According to GGA-PBEsol, FeMn3Zn4 [P4/mmm] ((001) in-plane biaxial strain of +3%, no out-of-plane cell relaxation) has a magnetic moment of 1.38 μB per atom. At the r²SCAN level, Bi2Cr4O11 [C2/m] shows a magnetic moment of 0.47 μB per atom. At the HSEsol level, Li2MgMn3O8 [R-3m] shows a magnetic moment of 0.64 μB per atom. Measurements on Li2MgMn3O8 (P4332) find a net moment of 0.643 μB/atom (roughly, at 1.8 K, by magnetisation measurements, on a polycrystal). According to GGA-PBEsol, Sr2TiMnO6 [P4/mmm] (at 4 GPa) (remark: not the ground state) has a magnetic moment of 0.30 μB per atom. According to LDA, MgMn [Pm-3m] has a magnetic moment of 0.00 μB per atom. According to optB88-vdW, CrSBr [Pmmn] (spins alternating (010) planes) has a magnetic moment of 0.00 μB per atom. Measurements on CrSBr (orthorhombic layered van der Waals, Pmmn) find a saturation moment per atom of 0.9167 μB (single crystal, in a saturating field, magnetization). According to GGA-PBE, PdPt2Ni [Pmmm] (same cell size and shape as CoPt2Ni) has a magnetic moment of 0.33 μB per atom. According to HSE, MnTe2 [Pa-3] has a magnetic moment of 1.29 μB per atom. At the GGA-PBE level, ordered NbTi0.5Hf0.5O4 [Pmmm] shows a magnetic moment of 0.04 μB per atom. At the LDA level, MnSnCl6 [R3] ((0001) plane strained biaxially by +1%) shows a magnetic moment of 0.62 μB per atom. At the HSE level, CrZrN2 [P4/mmm] shows a magnetic moment of 0.74 μB per atom. According to GGA-PBE, ZrVN2 [P4/mmm] (+0.75% axial strain in the [110] direction) has a magnetic moment of 0.29 μB per atom. According to PW91, CrFeSeTe [P3m1] has a magnetic moment of 1.00 μB per atom. According to AM05, NaFeO2 (sodium ferrite) [C2/m] ((100) in-plane biaxial strain of +2.4%, no out-of-plane cell relaxation) has a magnetic moment of 0.00 μB per atom. In experiments on unstrained NaFeO2 (R-3m), the saturation moment per atom is 1.25 μB (in a saturating field, pulsed-field magnetization to 25 T). At the r²SCAN level, CdMnO2 [R-3m] (P = 5 GPa) shows a magnetic moment of 1.25 μB per atom. According to GGA-PBE, CrNbCN [R3m] (under +4.5% shear between [11-20] and [1-100]) has a magnetic moment of 0.48 μB per atom. According to GGA-PBEsol, BaMn2As2 (barium manganese arsenide) [I4/mmm] has a magnetic moment of 0.00 μB per atom. At the PBE+U level, Na2Mn5O10 [P-1] shows a magnetic moment of 1.00 μB per atom. At the GGA-PBEsol level, SbVSe2Te2 [P2/m] (+1% biaxial strain in the (100) plane) shows a magnetic moment of 0.00 μB per atom. At the GGA-PBE level, Mn2FeO3 [P2/m] ((001) in-plane biaxial strain of -2.25%, no out-of-plane cell relaxation) shows a magnetic moment of 2.14 μB per atom. At the r²SCAN level, M'-type gadolinium tantalate shows a magnetic moment of 1.17 μB per atom. In the lab, GdTaO4 (C2/c) shows a saturation moment per atom of 1.147 μB (powder, saturating magnetisation at 2 K and 9 T). At the optB86b-vdW level, MnVAsP [P3m1] (P = 6 GPa) shows a magnetic moment of 0.34 μB per atom. According to r²SCAN, PdIrCo4Pt2 [P2/m] has a magnetic moment of 1.15 μB per atom. According to MS2, tetrataenite (NiFe) has a magnetic moment of 1.72 μB per atom. In experiments on Fe0.5Ni0.5 (alloy, Fm-3m), the saturation moment per atom is 1.69 μB (experimental value quoted from Swartzendruber et al.). At the AM05 level, Heusler Ni2MnSb shows a magnetic moment of 0.98 μB per atom. When it is measured, the saturation moment per atom is 0.88 μB (L21, spontaneous magnetisation at 4.2 or 5 K). At the PBE+U level, Pb3CoRhO6 [C2/c] shows a magnetic moment of 0.22 μB per atom. At the LDA level, Nb2Pt3Co3 [P-4m2] shows a magnetic moment of 0.07 μB per atom. According to PBE+U, Li4TiV3O10 [P-4m2] has a magnetic moment of 0.17 μB per atom. At the HSE level, MnS2 (manganese disulfide) [Pa-3] (-1.5% axial strain in the [111] direction) shows a magnetic moment of 0.33 μB per atom. According to GGA-PBEsol, CrMoC2 [P4/mmm] has a magnetic moment of 0.46 μB per atom. At the GGA-PBE level, RuNbO4 [Cmmm] ((001) plane strained biaxially by +1%) shows a magnetic moment of 0.12 μB per atom. According to GGA-PBEsol, CoPt2Ni [Pmmm] (-3% biaxial strain in the (001) plane) has a magnetic moment of 0.80 μB per atom.